Simulation summary

- tetragonal Sb2O2Se [I4/mmm]: LDA elastic constant C11 186.1 GPa, elastic constant C12 99.01 GPa, elastic constant C13 52.40 GPa, elastic constant C33 139.9 GPa, elastic constant C44 -1.42 GPa
- Co2AlSi2 [P-3m1], +1.5% biaxial strain in the (10-10) plane, other dimensions held: HSE06 theoretical band gap 0.00 eV
- trigonal RaInO6I [P312]: r²SCAN+D3(BJ)-ATM formation energy -1.57 eV/atom
- tetragonal CoSn2 [I4/mcm], +3% uniaxial deformation along [110], cell otherwise fixed: PBEsol density of states within about 0.2 eV of the Fermi level 0.507 states/eV per atom, energy relative to the unstrained cell 10.32 meV/atom, uniaxial stress, positive in tension 5.949 GPa
- rhombohedral BaNiF6 [R-3m], +2% [1-100] uniaxial strain: WC energy relative to the unstrained cell 0.538 meV/atom, uniaxial stress, positive in tension 0.967 GPa
- tetragonal ordered Ga0.25Al0.75As [P-4m2]: HSE06 theoretical smallest direct gap 2.112 eV; vs observed: Ga0.25Al0.75As (alloy, F-43m): smallest direct gap 2.42 eV (300 K, Schottky barrier photoresponse)
- trigonal ordered PtSe1.5Te0.5 [P3m1], -2% [1-100] uniaxial strain: optB88-vdW volume 23.1 Å³/atom
- epsilon-Ti2N [P42/mnm]: MS0 volume 12.3 Å³/atom; vs observed: volume 12.37 Å³/atom (diffraction)
- hexagonal CoS [P63/mmc], at the lattice parameters of TaS: HSE06 (remark: doubtful) lowest optical phonon at the zone centre (negative if imaginary) -287.5 cm⁻¹
- NbRuAl [Cmcm]: AM05 formation energy -0.35 eV/atom
- In5As4Sb [R3m]: MACE-MPA-0 (machine-learned potential) formation energy -0.21 eV/atom
- trigonal ordered MgS0.5Te0.5 [P3m1], (0001) biaxial strain, ε = +1.5%: PET-OMAD-S (machine-learned potential) volume 27.9 Å³/atom
- hexagonal HfZr2B6 [P6/mmm]: PBEsol lowest optical phonon at the zone centre (negative if imaginary) 203.6 cm⁻¹, resistivity from phonons at 300 K (in the basal plane) 4.550 μΩ cm, resistivity from phonons at 300 K (along c) 5.655 μΩ cm, electron-phonon coupling constant λ 0.117, electrons' mean free path at 300 K 49.01 nm
- Mn2FeAl3 [P4/mmm], +4.5% shear strain between [001] and [110]: PBEsol density of states within about 0.2 eV of the Fermi level 0.727 states/eV per atom, spin polarisation near the Fermi level -45.03 %, largest spin moment on one atom 2.038 μB, energy relative to the unstrained cell 10.90 meV/atom, shear stress 6.376 GPa
- tetragonal CaCo2SiSn [I4mm]: PBEsol (remark: without LO-TO splitting) highest zone-center phonon frequency 407 cm-1
- ZnAlAsO [Pca21]: r²SCAN+D3(BJ) (remark: doubtful) mean electronic relative permittivity 7.413, long-wavelength refractive index (mean over directions) 2.723
- SrRhIrGe2 [I-4m2]: PBEsol phonon-limited resistivity at 300 K 16.7 μΩ cm
- tetragonal Rb2Ba2BiSb [P-4m2]: PET-MAD-S 1.6 (machine-learned potential) elastic constant C44 8.00 GPa, Poisson's ratio (Hill average) 0.264, longitudinal speed of sound in a polycrystal 2.670 km/s, transverse speed of sound in a polycrystal 1.512 km/s, elastic Debye temperature 135.6 K
- orthorhombic Be2PN3 [Cmc21], +1.5% [001] uniaxial strain: r2SCAN longest distance from N to its first shell of neighbours 1.840 Å, mean transverse strain -0.161 %
- A15 V3Co: r2SCAN lattice constant a 4.615 Å, density 7.153 g/cm³, mean distance to the nearest neighbour 2.376 Å; vs observed: a = 4.675 Å (cubic)
- tetragonal Cs3Cd2Cl7 [I4/mmm]: vdW-DF-C09 volume 29.7 Å³/atom
- orthorhombic Zr2TiNb6 [Fmmm]: r2SCAN (remark: without LO-TO splitting) highest zone-center phonon frequency 187 cm-1
- orthorhombic In5GaP6 [C222]: PET-MAD-S 1.6 (machine-learned potential) bulk modulus 67 GPa
- tetragonal MgScTa [I4mm]: r2SCAN lowest optical phonon at the zone centre (negative if imaginary) 145.2 cm⁻¹, resistivity from phonons at 300 K (in the basal plane) 46.78 μΩ cm, resistivity from phonons at 300 K (along c) 90.32 μΩ cm, electron-phonon coupling constant λ 0.513, electrons' mean free path at 300 K 10.47 nm
- monoclinic BaRu2S4O2 [C2]: PBEsol bulk modulus 56 GPa
- trigonal RbScGeBr6 [P312]: PBEsol elastic constant C33 11.78 GPa, elastic constant C44 5.51 GPa, Poisson's ratio (Hill average) 0.335, longitudinal speed of sound in a polycrystal 2.372 km/s, transverse speed of sound in a polycrystal 1.182 km/s, elastic Debye temperature 120.0 K
- ZnWF6 [P312]: r²SCAN+rVV10 volume 12.2 Å³/atom
- cubic ordered Mg0.25Cd0.75O [P-43m]: MACE-MPA-0+D3(BJ) (machine-learned potential) (remark: without LO-TO splitting) highest zone-center phonon frequency 496 cm-1
- NaZn2GaO4 [I-42m], +1% biaxial strain in the (110) plane: PBEsol theoretical smallest direct gap 1.531 eV
- trigonal KGeP [P3m1]: PBEsol theoretical smallest direct gap 0.804 eV
- orthorhombic ordered Mg0.75Hg0.25Te [Cmmm]: r2SCAN density of states within about 0.2 eV of the Fermi level 0.220 states/eV per atom
- Bi2Te3-type In2Te3 [R-3m], +2.4% uniaxial strain along [0001]: r2SCAN density of states within about 0.2 eV of the Fermi level 0.275 states/eV per atom